DFT results

Formula & Space group & Case & Method & Result & expt. \\
\hline
Hg₄Se₃S & No. 38 & at p = 2 GPa & r2SCAN & cell parameter a 4.331 Å; length of lattice vector b 10.44 Å; unit cell dimension c 10.24 Å; theoretical density 7.683 g/cm3; mean nearest-neighbor separation 2.571 Å; smallest first-neighbour distance of sulfur 2.507 Å & - \\
Zr₂N₂O & No. 139 & under biaxial strain of -0.8% in the (001) plane & r2SCAN & cell parameter a 3.982 Å; unit cell dimension c 11.14 Å; theoretical density 4.257 g/cm3; mean nearest-neighbor separation 2.041 Å; smallest first-neighbour distance of zirconium 1.967 Å; distance from zirconium to the furthest atom in its first coordination sphere 2.153 Å & - \\
AlGa₂PSb₂ & No. 156 & - & r2SCAN & cell parameter a 4.192 Å; unit cell dimension c 10.30 Å; theoretical density 4.670 g/cm3; mean nearest-neighbor separation 2.510 Å; smallest first-neighbour distance of phosphorus 2.359 Å; distance from phosphorus to the furthest atom in its first coordination sphere 2.515 Å & - \\
RuB2 & Pmmn & -0.5% biaxial strain in the (010) plane & r2SCAN & cell parameter a 2.853 Å; length of lattice vector b 4.657 Å; unit cell dimension c 4.018 Å; theoretical density 7.632 g/cm3; mean nearest-neighbor separation 1.932 Å; smallest first-neighbour distance of ruthenium 2.151 Å & RuB2 (Pmmn): a = 2.865 Å (neutron powder diffraction, on the paper's own axes); unstrained RuB2 (Pmmn): density = 7.567 g/cm³ (X-ray) \\
InAgSTe & No. 24 & - & r2SCAN & cell parameter a 6.080 Å; length of lattice vector b 6.331 Å; unit cell dimension c 12.03 Å; theoretical density 5.483 g/cm3; mean nearest-neighbor separation 2.600 Å & - \\
CdN₆ & No. 5 & uniaxially strained by +2.4% along [100] & r2SCAN & cell parameter a 14.27 Å; length of lattice vector b 5.401 Å; unit cell dimension c 5.443 Å; theoretical density 3.204 g/cm3; mean nearest-neighbor separation 1.318 Å; smallest first-neighbour distance of nitrogen 1.146 Å & unstrained CdN6 (orthorhombic, Pbca): density = 3.24 g/cm³ (298 K) \\
AlCuBaSi₂ & No. 119 & - & r2SCAN & cell parameter a 4.391 Å; unit cell dimension c 10.29 Å; theoretical density 4.752 g/cm3; mean nearest-neighbor separation 2.699 Å & - \\
Sc2GeSe4 & R-3m & - & r2SCAN+D3(BJ) & cell parameter a 3.699 Å; unit cell dimension c 45.20 Å; theoretical density 4.450 g/cm3; mean nearest-neighbor separation 2.566 Å & - \\
HgSiSe & No. 31 & - & PBEsol & cell parameter a 3.500 Å; length of lattice vector b 7.060 Å; unit cell dimension c 5.307 Å; mean nearest-neighbor separation 2.607 Å; average distance d_avg from Si to the 3 nearest atoms 2.511 Å & - \\
CuRb₃I₂ & No. 71 & - & HSE06 & cell parameter a 5.217 Å; length of lattice vector b 7.406 Å; unit cell dimension c 15.72 Å; theoretical density 3.137 g/cm3; mean nearest-neighbor separation 3.685 Å; smallest first-neighbour distance of rubidium 3.668 Å & - \\
SnPbSeS & No. 25 & - & r2SCAN & cell parameter a 4.210 Å; length of lattice vector b 6.021 Å; unit cell dimension c 8.650 Å; theoretical density 6.618 g/cm3; mean nearest-neighbor separation 2.875 Å; smallest first-neighbour distance of tin 2.727 Å & - \\
In2Ga2PSb3 & P3m1 & -0.8% uniaxial strain along [0001] & r2SCAN & cell parameter a 4.368 Å; unit cell dimension c 14.35 Å; theoretical density 5.360 g/cm3; mean nearest-neighbor separation 2.646 Å; smallest first-neighbour distance of indium 2.553 Å; distance from indium to the furthest atom in its first coordination sphere 2.791 Å & - \\
CaIrO3-type MgGeO₃ & - & - & r2SCAN & cell parameter a 2.810 Å; length of lattice vector b 9.335 Å; unit cell dimension c 6.931 Å; theoretical density 5.294 g/cm3; mean nearest-neighbor separation 1.930 Å & MgGeO3 (ilmenite, R-3): density = 4.97 g/cm³ \\
AlIn₄AgTe₈ & No. 111 & - & r2SCAN & cell parameter a 6.278 Å; unit cell dimension c 12.55 Å; theoretical density 5.420 g/cm3; mean nearest-neighbor separation 2.734 Å & - \\
Ta₆O & No. 12 & under biaxial strain of -2.4% in the (001) plane & r2SCAN & cell parameter a 4.760 Å; length of lattice vector b 9.411 Å; unit cell dimension c 4.987 Å; theoretical density 16.46 g/cm3; mean nearest-neighbor separation 2.157 Å; smallest first-neighbour distance of tantalum 2.055 Å & - \\
SnGeSe₄ & No. 12 & under biaxial strain of -1.5% in the (100) plane & r2SCAN+D3(BJ) & cell parameter a 13.97 Å; length of lattice vector b 3.661 Å; unit cell dimension c 6.345 Å; theoretical density 5.809 g/cm3; mean nearest-neighbor separation 2.580 Å; smallest first-neighbour distance of selenium 2.552 Å & - \\
B2 RuTi & - & - & r2SCAN & cell parameter a 3.066 Å; theoretical density 8.577 g/cm3; mean nearest-neighbor separation 2.656 Å; smallest first-neighbour distance of titanium 2.656 Å; distance from titanium to the furthest atom in its first coordination sphere 2.656 Å & a = 3.06 Å (CsCl type) \\
Al₃CuTi₂ & No. 166 & under biaxial strain of +0.75% in the (11-20) plane & r2SCAN & cell parameter a 5.176 Å; unit cell dimension c 11.94 Å; theoretical density 4.346 g/cm3; mean nearest-neighbor separation 2.622 Å; smallest first-neighbour distance of aluminum 2.483 Å; distance from aluminum to the furthest atom in its first coordination sphere 2.588 Å & - \\
InWO₄ & No. 65 & under biaxial strain of +2% in the (001) plane & r2SCAN & cell parameter a 6.904 Å; length of lattice vector b 7.137 Å; unit cell dimension c 2.994 Å; theoretical density 8.164 g/cm3; mean nearest-neighbor separation 1.989 Å; smallest first-neighbour distance of indium 2.151 Å & - \\
AlBAs2 & R3m & +2% biaxial strain in the (0001) plane & PBEsol & cell parameter a 3.751 Å; unit cell dimension c 18.48 Å; theoretical density 4.152 g/cm3; mean nearest-neighbor separation 2.195 Å; smallest first-neighbour distance of aluminum 2.378 Å; distance from aluminum to the furthest atom in its first coordination sphere 2.466 Å & - \\
Sc₃YO₆ & No. 148 & - & r2SCAN & cell parameter a 5.544 Å; unit cell dimension c 14.82 Å; theoretical density 4.038 g/cm3; mean nearest-neighbor separation 2.080 Å; average distance d_avg from Sc to the 6 nearest atoms 2.144 Å & - \\
Sn₂HfO₆ & No. 162 & - & r2SCAN & cell parameter a 5.255 Å; unit cell dimension c 4.549 Å; theoretical density 7.814 g/cm3; mean nearest-neighbor separation 2.072 Å; smallest first-neighbour distance of tin 2.067 Å; distance from tin to the furthest atom in its first coordination sphere 2.067 Å & - \\
MgSO₄ & No. 63 & - & r2SCAN & cell parameter a 5.171 Å; length of lattice vector b 7.875 Å; unit cell dimension c 6.426 Å; theoretical density 3.055 g/cm3; mean nearest-neighbor separation 1.558 Å; d_min(Mg–any atom) 2.003 Å & a = 5.169, b = 7.868, c = 6.467 Å (4 K, diffraction, on the paper's own axes), density = 2.96 g/cm³ (orthorhombic) \\
Ba3TiSn2O9 & P-3m1 & - & r2SCAN & cell parameter a 5.777 Å; unit cell dimension c 7.077 Å; theoretical density 6.830 g/cm3; mean nearest-neighbor separation 2.190 Å; average distance d_avg from Ba to the 12 nearest atoms 2.889 Å & - \\